Calculated properties

formula	symmetry	case	method	remark	calculated electronic band gap [eV]	experiment
α-molybdenum trioxide	Pnma	2D slab, 2 ML	HSE06@PBE	-	3.26	bulk MoO3 (orthorhombic alpha-MoO3, Pnma): band gap 3.2 eV
orthorhombic silver selenide(100)	Cmcm	film 9.0 angstroms in thickness	RPBE	-	0.86	bulk Ag2Se (P212121): band gap 0.2 eV (polycrystal)
trigonal AuYS2	P3m1	-	PBEsol	-	0.00	-
monoclinic Fe2MoNi2	C2/m	-	LDA	-	0.00	-
cubic gallium phosphide(110)	-	film 15.6 angstroms in thickness	PBE0@PBE	-	2.48	GaP (F-43m): band gap 2.24 eV (p-type)
monoclinic NaCrF4	P2/m	-	PBEsol	-	1.29	-
monoclinic RuNiPtAl3	C2/m	-	PBEsol	-	0.00	-
rhombohedral cadmium metagermanate(11-20)	R-3c	film 10.6 angstroms in thickness	HSE06@PBE	doubtful: the cells may differ in a second way, such as a distortion that only some of them made, so their differences needn't come from the stated change	2.57	-